YRh5 (P6/mmm): calculated and measured properties

Band gap
- lab: 0 eV (a metal, no gap)
- calculated, r2SCAN+rVV10: 0.00 eV
- calculated, DFT-r2SCAN: 0.00 eV
- calculated, DFT (LDA): 0.00 eV
- calculated, rSCAN: 0.00 eV
- calculated, DFT-PBE: 0.00 eV
- calculated, WC: 0.00 eV
- calculated, DFT-PBEsol: 0.00 eV

Lattice constant a
- lab: 5.141 Å
- calculated, DFT-PBEsol: 5.148 Å

Volume
- lab: 16.38 Å³/atom (diffraction)
- calculated, DFT-PBEsol: 16.34 Å³/atom
- calculated, DFT-PBE: 17 Å³/atom
- calculated, r2SCAN+rVV10: 16.46 Å³/atom
- calculated, DFT-r2SCAN: 16.63 Å³/atom
- calculated, SevenNet-0 (machine-learned potential): 17.24 Å³/atom
- calculated, the RPA on the volume (on r2SCAN's orbitals): 16.68 Å³/atom
- calculated, DFT (LDA): 16.05 Å³/atom
- calculated, rSCAN: 16.64 Å³/atom
- calculated, SevenNet-l3i5 (machine-learned potential): 17.25 Å³/atom

Lattice constant c
- lab: 4.294 Å (diffraction)
- calculated, DFT-PBEsol: 4.267 Å